DFT results

* vacancy-ordered double perovskite cesium hexaiodostannate(IV), (111) face: DFT-r2SCAN ionization potential (IP) 5.9 eV [experimental value: Cs2SnI6 (Fm-3m): ionisation energy 5.94 eV (powder, 300 K, UPS)]
* (001) NiMgO$_{2}$ surface (P4/nmm): r2SCAN+U ionization potential (IP) 4.8 eV
* Zn2Sn3O8 (C2/m), (100) surface: DFT-r2SCAN ionization potential (IP) 7.4 eV
* Cs5TlSc2(BO3)4 (P-3m1), (0001) surface: DFT-r2SCAN ionization potential (IP) 1.6 eV
* HgTi2O5 (P-1), (100) surface: DFT-r2SCAN ionization potential (IP) 7.0 eV
* potassium metavanadate (KVO$_{3}$) (Pbcm), (120) face: r2SCAN+U ionization potential (IP) 7.2 eV
* (11$\bar{1}$) RuGaO$_{4}$ surface (P2$_{1}$/c): DFT-r2SCAN ionization potential (IP) 7.0 eV
* (110) Ge$_{3}$O$_{3}$N$_{2}$ surface (Cmc2$_{1}$): DFT-r2SCAN ionization potential (IP) 6.9 eV
* (103) Al$_{2}$CuSi$_{2}$As$_{5}$ surface (C2): DFT-r2SCAN ionization potential (IP) 5.0 eV
* BiAl2In3Sb4(11-20) (No. 160): r2SCAN+rVV10 ionization potential (IP) 4.9 eV
* copper diphosphide (CuP$_{2}$) (P2$_{1}$/c), (100) face: DFT-r2SCAN ionization potential (IP) 4.2 eV
* Sn3As3P (I213), (100) surface: r2SCAN+rVV10 ionization potential (IP) 5.0 eV